crystal	space group	system	functional	result	expt.
InP	-	-	MS2	energy difference ΔE with respect to the wurtzite phase -5.31 meV per atom	-
LuMnFe$_{11}$	Imm2, orthorhombic	-	DFT (PBE)	cell parameter a 4.663 Å; lattice constant b 8.281 Å; length of lattice vector c 8.445 Å	-
Fe$_2$SeO$_6$	P321, trigonal	-	PBE+U	cell parameter a 8.402 Å; length of lattice vector c 4.597 Å	-
SnReSe$_4$	P3m1, trigonal	at a pressure of 4 GPa	rev-vdW-DF2	cell parameter a 3.633 Å; length of lattice vector c 11.36 Å; theoretical density 7.935 g/cm^3; average nearest-neighbor distance 2.609 Å; mean distance between the rhenium site and the 6 closest atoms 2.543 Å	-
Hf$_4$Zr$_2$C$_3$N$_3$	Cm, monoclinic	(010) biaxial strain, ε = -2.4%	MACE-MPA-0 (machine-learned potential)	energy difference ΔE with respect to the unstrained lattice 25.76 meV per atom; average in-plane stress (tensile positive) -14.56 GPa	-
Ta$_4$VC$_5$	R$\bar{3}$m, rhombohedral	(0001) biaxial strain, ε = -1%	DFT (PBE)	DOS near E$_F$ (about ±0.2 eV) 0.387 states/eV per atom; energy difference ΔE with respect to the unstrained lattice 4.103 meV per atom; average in-plane stress (tensile positive) -6.140 GPa	-
altaite (PbTe)	-	-	DFT (PBEsol)	compression modulus 45 GPa	bulk modulus = 41 GPa (cubic, polycrystal, 293 K)
GeSi$_2$N$_4$	P2$_1$/m, monoclinic	-	r2SCAN meta-GGA	theoretical band gap 4.15 eV	-
Cd$_2$Zn$_2$S$_3$Se	P3m1, trigonal	uniaxially strained by +3.6% along [1$\bar{1}$00]	PET-OMat-S (machine-learned potential)	energy difference ΔE with respect to the unstrained lattice 5.428 meV per atom; uniaxial stress σ (positive in tension) 2.001 GPa	-
SnSi$_5$	Imm2, orthorhombic	-	optB86b-vdW	theoretical band gap 0.33 eV	-
MnGa2Se4	I-42m	-2.4% biaxial strain in the (001) plane, other dimensions held	DFT-LDA	largest on-site spin moment 4.550 Bohr magnetons	unstrained MnGa2Se4 (I-4): ordered moment = 4.8 μB (for Mn, neutron powder diffraction at 4.2 and 3 K)
LiLaW$_2$O$_8$	I$\bar{4}$, tetragonal	-	DFT (PBEsol)	theoretical band gap 4.03 eV	-